Computed values

formula; space group; functional; bulk modulus [GPa]; experiment
epsilon-FeSi; P213; PET-OMAD-S (machine-learned potential); 213; bulk modulus 168.9 GPa (ultrasonic interferometry with synchrotron X-rays)
SrCd₂As₂; P-3m1; PET-OMAD-S (machine-learned potential); 52; -
ZrIrSi₃; I4mm; PET-OMAD-S (machine-learned potential); 159; -
LiAu₃; Pm-3m; GGA-PBEsol; 130; -